DFT results

MnCu4In (F-43m) by SCAN+rVV10 -> density of states N(E) averaged over approximately E$_F$ ± 0.2 eV 0.312 states/eV per atom, spin polarization near the Fermi level 28.67 %, maximum local spin moment 4.159 Bohr magnetons; vs experiment: MnCu4In (P63mc): ordered moment = 4.5 μB (for Mn, at 22 K, by neutron diffraction)
GeSi5 (I-4m2), -1.6% uniaxial strain along [001] by AK13 -> calculated lowest direct bandgap 1.278 eV
Zn$_6$MgSe$_7$ (R3m) by r²SCAN -> m$_e$* 0.13 m₀
Hf$_2$NaN$_3$ (P$\bar{3}$m1) by PET-OMat-S (machine-learned potential) -> ΔE$_f$ -1.5 eV/atom
BiCa$_2$Sb$_2$ (Immm), +2.4% (100) biaxial strain by HSE -> calculated band-gap energy 0.0 eV
Zn$_2$MgSr (R3m) by GGA-PBEsol -> ΔE$_f$ -0.1 eV/atom
AlGaNiZn (P4mm) by r²SCAN -> crystal density 6.808 g/cm^3, nearest-neighbor distance averaged over all atoms 2.543 angstrom, a-axis lattice constant 3.196 angstrom, lattice parameter c 5.272 angstrom, mean bond length between the Zn site and its 14 nearest neighbours 2.804 angstrom
Ca3MgCu2 (P4/mmm) by BEEF-vdW -> density of states N(E) averaged over approximately E$_F$ ± 0.2 eV 0.861 states/eV per atom, Hill shear modulus 13.72 GPa, polycrystalline Young's modulus (Hill) 35.48 GPa, c$_{11}$ 49.81 GPa, c$_{12}$ 14.76 GPa, c$_{13}$ 23.07 GPa
Ga$_5$In$_2$P$_3$As$_4$ (R3m) by LC-ωPBE -> calculated band-gap energy 5.9 eV
SnCu$_2$Te$_3$ (Imm2), +3% (010) biaxial strain by r2SCAN+SOC -> density of states N(E) averaged over approximately E$_F$ ± 0.2 eV 0.126 states/eV per atom, strain energy E$_s$ 14.69 meV atom⁻¹, mean in-plane stress (negative in compression) 2.641 GPa
CoPtSi (P4/nmm) by r2SCAN-L -> calculated band-gap energy 0.0 eV
GaAgFr$_2$F$_6$ (Fm$\bar{3}$m), +0.75% (111) biaxial strain by r²SCAN -> strain energy E$_s$ 0.449 meV atom⁻¹, mean in-plane stress (negative in compression) 0.538 GPa